crystal & space group & system & theory & remark & result & experiment \\
\hline
Sn₄NiLu & Cmmm, #65 & - & r2SCAN, with independent particles & - & thin-film extinction coefficient (k) at λ = 193 nm 2.29; film n at 193 nm 0.95 & - \\
V₃O₂Te₄ & C2/m, #12 & - & hybrid DFT (HSE06) & - & theoretical energy band gap 0.0 eV & - \\
BiBO₃ (bismuth orthoborate) & P2₁/c, #14 & - & r2SCANh & - & E_form -2.0 eV/atom & - \\
Fe₂VB₄ & Immm, #71 & - & DFT (r2SCAN) & - & total magnetic moment per atom 0.0 Bohr magnetons per atom & - \\
orthorhombic TiLa₂O₅ & - & - & G₀W₀@r2SCAN (with r2SCAN's spin-orbit coupling added) & - & theoretical Eg^dir (G0W0+SOC) 5.87 eV; theoretical G₀W₀+SOC gap difference Eg(direct) − Eg(fundamental) 0.17 eV & - \\
Ga₄GeSb₂Se & I4̄, #82 & - & hybrid DFT (HSE06) & - & theoretical lowest direct bandgap 0.89 eV & - \\
Os₂La₅O₁₂ & C2/m, #12 & - & hybrid DFT (HSE06) & - & theoretical energy band gap 1.2 eV & - \\
Mg5In2 & Ibam & - & DFT (r2SCAN) & - & total magnetic moment per atom 0.0 Bohr magnetons per atom & - \\
Pr3TbO6 & R-3 & - & DFT (r2SCAN) & - & shear modulus G 51 GPa; modulus of elasticity in tension 136 GPa & - \\
Fe₃Sc₂Si(101̄0) & P6₃/mmc, #194 & - & DFT (r2SCAN) & - & specific surface energy 2.0 J m-2 & - \\
SnIn₂ZnP₄ & I4̄, #82 & bands: hse06, direction: fastest, kelvin: 300, field: 100, length: 50, height: 0.5 & ensemble Monte Carlo (on r2SCAN's valleys corrected by HSE06, with an input set by hand) & with an input chosen by hand & electron ⟨v⟩ over the first 50 nm travelled at F = 100 kV/cm 4.57 10⁷ cm/s; Monte Carlo electron mobility along the field 4200 cm² V⁻¹ s⁻¹ & - \\
Rb3ThF7 & Cm & - & G0W0 with the Bethe-Salpeter equation (from r2SCAN) & - & theoretical optical bandgap at the G0W0/BSE level 8.74 eV; energy of the lowest-lying direct excitonic state at the G₀W₀+BSE level 8.76 eV; theoretical binding energy of the exciton associated with the optical gap 1.46 eV & - \\
DyZn5 & P6/mmm & (11-22) surface & DFT (r2SCAN) & - & work function 4.2 eV & - \\
ZnKSb & P6₃/mmc, #194 & - & DFT (r2SCAN) & - & mass per unit volume 4.02 g/cm3; ΔE vs. competing phases -107 meV atom⁻¹; cohesive energy 2.15 eV/atom & - \\
LiTa3O8 & C2/c & - & Boltzmann equation in r2SCAN & - & wave-like tunneling fraction of the lattice thermal conductivity at room temperature from the Boltzmann transport equation with r2SCAN 15.20 %; lattice thermal conductivity anisotropy κ_max/κ_min at room temperature (r2SCAN) 1.41; r2SCAN phonon thermal conductivity κph in the direction of poorest heat conduction at room temperature 2.91 W m⁻¹ K⁻¹; mean relative phonon linewidth at room temperature (r2SCAN) 3.4 %; orientation-averaged phonon thermal conductivity at room temperature from r²SCAN Boltzmann transport calculations 3.31 W m⁻¹ K⁻¹ & - \\
Ga₄BaO₇ & C2/c, #15 & - & hybrid DFT (HSE06) & - & theoretical lowest direct bandgap 4.25 eV; theoretical band gap including spin-orbit coupling 4.25 eV; mass per unit volume 4.85 g/cm3; ΔE vs. competing phases -8 meV atom⁻¹ & - \\
Cr₂Y₂O₇ & I4₁/a, #88 & - & r2SCAN+U & - & average volume per atom 11 Å³/atom & - \\
Ga₉Mg₂Pr₃ & Immm, #71 & - & DFT (r2SCAN) & - & shear modulus G 46 GPa; modulus of elasticity in tension 113 GPa & - \\
InCoSc₂ & P4/mmm, #123 & - & DFT (PBEsol) & the magnetic order is undecided & largest site-resolved magnetic moment 0.71 μB; saturation magnetic polarisation Js 0.08 T; magnitude of the spin polarization at the Fermi level 16 %; energetic preference for ferromagnetism over the lowest-lying alternative ordering 4 meV per magnetic atom & - \\
ThCu₂Ba₂S₅ & C2/m, #12 & - & an optimally tuned hybrid with spin-orbit coupling & - & theoretical energy band gap 2.2 eV & band gap = 1.86 eV (single crystal, single-crystal optical measurement) \\
AlGd₃S₆ & Cmc2₁, #36 & - & r2SCAN, for one domain at 0 K & - & unsigned longitudinal piezoelectric modulus d in the c direction 0.9 pC/N & - \\
Ni₃YSi₂(112̄1) & P6/mmm, #191 & - & DFT (r2SCAN) & - & specific surface energy 1.7 J m-2 & - \\
CuRuSc₂ & P4/mmm, #123 & - & DFT (r2SCAN) & - & total magnetic moment per atom 0.0 Bohr magnetons per atom & - \\
cubic magnesium germanide & - & - & Boltzmann equation in r2SCAN & - & wave-like tunneling fraction of the lattice thermal conductivity at room temperature from the Boltzmann transport equation with r2SCAN 2.10 %; κL,max/κL,min at room temperature (r2SCAN, BTE) 1.00; smallest principal value of the lattice thermal conductivity tensor at room temperature from the Boltzmann transport equation with r²SCAN 10.14 W m⁻¹ K⁻¹; average frequency-normalised phonon linewidth at room temperature (Boltzmann transport, r2SCAN) 1.14 %; lattice thermal conductivity (κxx + κyy + κzz)/3 at room temperature in r2SCAN 10.1 W m⁻¹ K⁻¹ & thermal conductivity = 6.6 W/(m K) (antifluorite, lattice part) \\
magnesium aluminate spinel & - & - & hybrid DFT (HSE06) & - & average volume per atom 9 Å³/atom & volume = 9.42 Å³/atom (diffraction) \\
Zr₂Si (dizirconium silicide) & I4/mcm, #140 & - & phonons alone in r2SCAN, at 300 K & - & electron MFP at room temperature (r²SCAN, incl. SOC correction if any) 9.9 nm; phonon-limited electrical resistivity at room temperature 20.43 μΩ·cm & resistivity = 49.4 μΩ cm (tetragonal) \\
Mn3Fe5 & Cmmm & - & r2SCAN+DMFT at 600 K with a fixed double counting & - & DMFT luminous transmittance of a 10 nm thick metallic film 17 %; theoretical paramagnetic-state gap in the dynamical mean-field theory calculation of optical properties 0.0 eV; ∫σ_DMFT(ω)dω/∫σ_band(ω)dω for ħω below 0.5 eV 58 %; α_DMFT(λ = 5000 nm) 36.4 per μm; reflectivity at 5000 nm (DMFT) 87 %; share of incident solar energy absorbed by a flat surface in DMFT 29.3 % & - \\
ScSb₃Te₆ & R3̄m, #166 & - & HSE06+D3 & - & E_form -0.4 eV/atom & - \\
fcc nickel & - & - & DFT (r2SCAN) & - & mass per unit volume 9.26 g/cm3; ΔE vs. competing phases 0 meV atom⁻¹; cohesive energy 4.65 eV/atom; density of states at the Fermi energy 1.18 per eV per atom & density = 8.8 g/cm³ (fcc, 298 K), cohesive energy = 4.435 eV per atom (0 K) \\
chalcopyrite SnMgSb₂(112) & - & - & r2SCAN+rVV10 & - & specific surface energy 0.6 J m-2 & - \\
Co₃Fe₂ & I4/mmm, #139 & - & r2SCAN, from the optical spectrum & - & conduction-electron plasma energy 6.99 eV & - \\
Ba₂Ge₃O₈ & C2/m, #12 & - & r2SCANh & - & ε_inf 3.46; frequency of the lowest-lying optic mode at the zone centre -86 cm^-1; highest zone-centre vibrational frequency including the LO shift 749 cm^-1 & - \\